Simulation summary

* famatinite Cu3SbS4, (110) facet: r²SCAN+rVV10 E_surf 0.50 J/m2
* Ru2B3 in P63/mmc, dilute limit of Sn doping: DFT (r2SCAN) solution energy of Sn relative to its pure element 5.16 eV, solution energy of Sn referenced to its chemical potential at saturation 5.25 eV, volume change per Sn solute atom 18.4 Å^3, binding energy Eb of the Sn–vacancy pair 0.36 eV
* Ti3Sn7O20 in Cmmm: hybrid DFT (HSE06) calculated direct band gap 3.70 eV, calculated band gap in the presence of spin-orbit coupling 3.71 eV
* NdCu2Mn5O12 in Immm, V_O^{×} defect: DFT (r2SCAN) (remark: 4f moments left out) vacancy-induced change in total magnetic moment 2 μB
* CuRuO4 in Cmmm: r²SCAN+rVV10 bulk modulus 211 GPa
* barium pyroselenite in P21/c: an estimate of Ce³⁺'s light (PBEsol ΔSCF and a learned potential's force constants) estimated Stokes shift of the Ce³⁺ emission 0.74 eV, predicted full width at half maximum of each of the two Ce³⁺ emission sub-bands at 300 K 350 meV
* stannite Cu2HgGeTe4 in I-42m: r²SCANh average volume per atom 28.5 Å³ per atom
* Sc2Ti2O7 in Fd-3m: evGW0 calculated VBM–CBM gap 4.51 eV
* CsNa3Au in R-3m: r²SCAN+rVV10 net spin moment 0.00 μ_B/atom
* Ruddlesden-Popper Sr3Fe2O6, (001) facet: the study of adsorption in HSE06 (starting from r²SCAN's structures) ΔE_ads(OH) at the HSE06 level 1.65 eV
* wolframite-type scandium orthotantalate: HSE06+D3 average volume per atom 11.4 Å³ per atom
* Ca2TaVO6 in P21/m: PET-OMat corrected by r²SCAN+U, by classical dynamics (remark: an upper limit) base-10 logarithm of the oxygen tracer diffusivity D* (or its upper bound) at 1200 K and 2% vacancies on the O sublattice, by MD using a DFT-corrected machine-learning potential -7.27 cm²/s, log₁₀ σ_O (ionic, 1200 K, 2% of O sites vacant, value or upper limit) -1.61 log₁₀ of S/cm